{"formula": "Ni3B", "sg": "Pnma", "case": "-2.4% uniaxial strain along [010]", "xc": "DFT-LDA", "DOS within ~0.4 eV of EF [states/eV per atom]": 0.887}
{"formula": "cadmium cobaltite", "sg": "No. 59", "xc": "r2SCAN meta-GGA", "remark": "doubtful", "directionally averaged hole effective mass (harmonic mean) [m₀]": 3.448}
{"formula": "Fe3Ni5", "sg": "Pmm2", "xc": "PET-OMat-S (machine-learned potential)", "K0 [GPa]": 172}
{"formula": "RuCu", "sg": "No. 187", "xc": "SevenNet-0 (machine-learned potential)", "mean atomic volume [A^3/atom]": 13.3}
{"formula": "HgZn3S3Te", "sg": "Cm", "case": "+0.75% uniaxial strain along [001]", "xc": "DFT (PBEsol)", "total energy per atom referenced to zero strain [meV per atom]": 0.227, "uniaxial stress (tension positive) [GPa]": 0.431}
{"formula": "In₆Se₇", "sg": "No. 11", "case": "-1% uniaxial strain along [100]", "xc": "r2SCAN meta-GGA", "a-axis lattice constant [Å]": 9.430, "lattice parameter b [Å]": 4.103, "unit-cell parameter c [Å]": 17.97, "mass density [g/cc]": 6.035, "average nearest-neighbor distance ⟨dNN⟩ [Å]": 2.725, "shortest Se nearest-neighbour distance [Å]": 2.652, "experimental value": "In6Se7 (P21/m): a = 9.433 Å (on the paper's own axes)"}
{"formula": "yttrium disilicide", "sg": "No. 191", "xc": "DFT (PBEsol)", "DOS within ~0.2 eV of EF [states/eV per atom]": 0.602}
{"formula": "PdNiSi4", "sg": "R-3m", "xc": "DFT (PBE)", "ΔEf [eV/atom]": -0.25}
{"formula": "GaAlO₃", "sg": "No. 160", "case": "-2% biaxial strain in the (0001) plane", "xc": "DFT (PBEsol)", "a-axis lattice constant [Å]": 3.025, "unit-cell parameter c [Å]": 35.68, "mass density [g/cc]": 5.098, "average nearest-neighbor distance ⟨dNN⟩ [Å]": 1.882, "shortest O nearest-neighbour distance [Å]": 1.747, "longest O bond length in the first coordination shell [Å]": 2.097}
{"formula": "cubic barium titanate", "case": "-2.4% biaxial strain in the (001) plane, other dimensions held", "xc": "DFT (PBEsol)", "softest optical mode frequency at q = 0 (negative if unstable) [cm⁻¹]": -157.9}
{"formula": "honeycomb Li₃Co₂SbO₆", "xc": "DFT (PBE)", "total magnetic moment per atom [μB per atom]": 0.50}
{"formula": "Ag2AuAl", "sg": "P3m1", "case": "at 2.5 GPa", "xc": "DFT (PBEsol)", "DOS within ~0.2 eV of EF [states/eV per atom]": 0.192}